Computed values

Pd2Ge (P63/mmc, #194); PET-OMat-S (machine-learned potential); volume 15.3 Å³/atom
CO2-V; PET-MAD-S 1.6+D3(BJ) (machine-learned potential); volume 7.5 Å³/atom [experimental value: CO2 (Pa-3): volume 14.82 Å³/atom (150 K, diffraction)]
MnRbCsCl4 (I4mm, #107), ↑↓↑↓ spin stacking of (101) planes; DFT-PBE; volume 31.6 Å³/atom
hexagonal FeYO3 (P63/mmc, #194), +4.5% equibiaxial strain in (0001); MACE-MPA-0 (machine-learned potential) (remark: not the ground state); volume 13.7 Å³/atom [experimental value: unstrained FeYO3 (Pnma): volume 11.19 Å³/atom (diffraction)]
La8Te (P-62m, #189); PET-OMat-S (machine-learned potential); volume 36.0 Å³/atom
VSnH3 (Cmcm, #63); DFT-PBE; volume 10.1 Å³/atom
Mo2W2TiHf (Imm2, #44), -2% equibiaxial strain in (001); SevenNet-l3i5 (machine-learned potential); volume 17.6 Å³/atom
GeHfO4 (P63mc, #186), ordering with P3m1 symmetry, 100% of pairs unlike; DFT-PBEsol; volume 25.3 Å³/atom [experimental value: GeHfO4 (I41/a): volume 10.34 Å³/atom (diffraction)]
GeSe (P63mc, #186), pressure: 2 GPa; DFT-PBE; volume 27.6 Å³/atom [experimental value: GeSe (Pnma) at ambient pressure: volume 22.91 Å³/atom (diffraction)]
GaS (R-3m, #166); SevenNet-0+D3(BJ) (machine-learned potential); volume 21.7 Å³/atom [experimental value: GaS (P63/mmc): volume 21.57 Å³/atom (diffraction)]
Ge4Si (Imma, #74), -1.5% equibiaxial strain in (001); GFN1-xTB (tight binding); volume 23.5 Å³/atom
defect chalcopyrite In2ZnSe4; DFT-r2SCAN; volume 27.5 Å³/atom [experimental value: volume 26.60 Å³/atom (diffraction)]
MoReO6 (P4/mmm, #123); PET-OMat-S (machine-learned potential); volume 13.8 Å³/atom
GaAlNP (R3m); PET-OMat-S (machine-learned potential); volume 15.9 Å³/atom
Ta2VC3 (Immm); DFT-PBEsol; volume 10.3 Å³/atom
WMo2NbSe8 (Pmm2, #25), -0.75% equibiaxial strain in (010); rVV10; volume 21.4 Å³/atom